Simulation summary

DFT-HSE06 run on LaYBi (P4/nmm) finished: density of states within about 0.4 eV of the Fermi energy = 0.666 states/eV per atom
DFT-PBEsol run on AuAgSn4 (C2/m), substitutional Ga on the Sn site (Ga(Sn)), 1 in 16 finished: density of states within about 0.4 eV of the Fermi energy = 0.441 states/eV per atom
TM run on MgHf5Ni6 (Immm) finished: density of states within about 0.4 eV of the Fermi energy = 0.742 states/eV per atom
BEEF-vdW run on Mg3HfNi8 (Cm), neutral Ni vacancy (V(Ni)) (site 2 of 4), 36-atom cell finished: density of states within about 0.4 eV of the Fermi energy = 0.886 states/eV per atom
DFT-r2SCAN run on V3Mo5N8 (P-3m1), substitutional As on the N site (As(N)) (next to 3 Mo and 3 V), 1 in 16 finished: density of states within about 0.4 eV of the Fermi energy = 0.455 states/eV per atom
HISS run on LaPt3Cu2 (P6/mmm), neutral Pt self-interstitial (Pt(i)), 36-atom cell finished: density of states within about 0.4 eV of the Fermi energy = 0.318 states/eV per atom
DFT-PBEsol run on Mg7CuO8 (P4/mmm), neutral Mg vacancy (V(Mg)) (site 1 of 4), 32-atom cell (remark: doubtful: a missing or small moment may come from starting with too little spin, or none) finished: density of states within about 0.4 eV of the Fermi energy = 0.066 states/eV per atom
rVV10 run on TiCo2Se3 (P21/m) finished: density of states within about 0.4 eV of the Fermi energy = 0.880 states/eV per atom, spin polarization around the Fermi energy = -13.21 %, maximum spin magnetic moment on a single atom = 1.232 Bohr magnetons
DFT-r2SCAN run on Mg5Rh4Pt (P4/mmm), Pd substituting for Pt, 1 in 4 finished: density of states within about 0.4 eV of the Fermi energy = 0.497 states/eV per atom
HSE12 run on Si4CGe3 (Pmm2), substitutional P on the Si site (P(Si)) (site 8 of 8), 12.5% P finished: density of states within about 0.4 eV of the Fermi energy = 0.063 states/eV per atom
r2SCAN+SOC run on In3Al5P6Sb2 (Cm) finished: density of states within about 0.4 eV of the Fermi energy = 0.077 states/eV per atom
DFT-PBEsol run on WV2O6 (P42/mnm) finished: density of states within about 0.4 eV of the Fermi energy = 0.564 states/eV per atom, spin polarization around the Fermi energy = 46.07 %, maximum spin magnetic moment on a single atom = 1.285 Bohr magnetons; vs experiment: ordered moment = 0.9 μB (for V, neutron powder diffraction)
r2SCAN+SOC run on CsCu4S3 (P4/mmm), neutral Cu vacancy (V(Cu)), 32-atom cell finished: density of states within about 0.4 eV of the Fermi energy = 0.556 states/eV per atom
r2SCAN+SOC run on W3MoSi2C6 (P3m1), neutral Si vacancy (site 1 of 2), 48-atom cell finished: density of states within about 0.4 eV of the Fermi energy = 0.410 states/eV per atom
TM run on Rh2AgSe4 (I41/amd), substitutional Te on the Se site (Te(Se)), 1 in 16 finished: density of states within about 0.4 eV of the Fermi energy = 0.492 states/eV per atom
BEEF-vdW run on alpha-Ta2C (P-3m1) finished: density of states within about 0.4 eV of the Fermi energy = 0.277 states/eV per atom
r2SCAN+D3(BJ) run on Ca2Ga7Ge (P-4m2), neutral Ga interstitial, 30-atom cell finished: density of states within about 0.4 eV of the Fermi energy = 0.287 states/eV per atom
DFT-PBEsol run on CaF2-type NiSi2, substitutional Co on the Si site (Co(Si)), 1 in 32 finished: density of states within about 0.4 eV of the Fermi energy = 0.291 states/eV per atom
DFT (LDA) run on YRh7 (Fm-3m), substitutional Cu on the Rh site (Cu(Rh)) (next to 12 Rh), 1 in 28 finished: density of states within about 0.4 eV of the Fermi energy = 1.059 states/eV per atom
DFT-HSE06 run on Ca4Ir (I41/amd), (001) surface, 4.0 Å film finished: density of states within about 0.4 eV of the Fermi energy = 0.548 states/eV per atom
DFT-PBEsol run on LaFeCoB2 (I-4m2) (remark: doubtful: the average over energy may be far from the value at the Fermi level itself, and can even change the other way) finished: density of states within about 0.4 eV of the Fermi energy = 0.623 states/eV per atom
DFT-PBEsol run on RuIrO4 (Cmmm), N substituting for O (next to 2 Ir and 1 Ru), 1 in 16 finished: density of states within about 0.4 eV of the Fermi energy = 0.489 states/eV per atom
DFT-HSE06 run on SrCuO2 (Cmcm), substitutional Pt on the Cu site (Pt(Cu)), 1 in 8 finished: density of states within about 0.4 eV of the Fermi energy = 0.131 states/eV per atom
DFT-r2SCAN run on Ta7Mo (Cmmm), substitutional Hf on the Ta site (Hf(Ta)) (next to 8 Ta), 3.57% Hf finished: density of states within about 0.4 eV of the Fermi energy = 1.158 states/eV per atom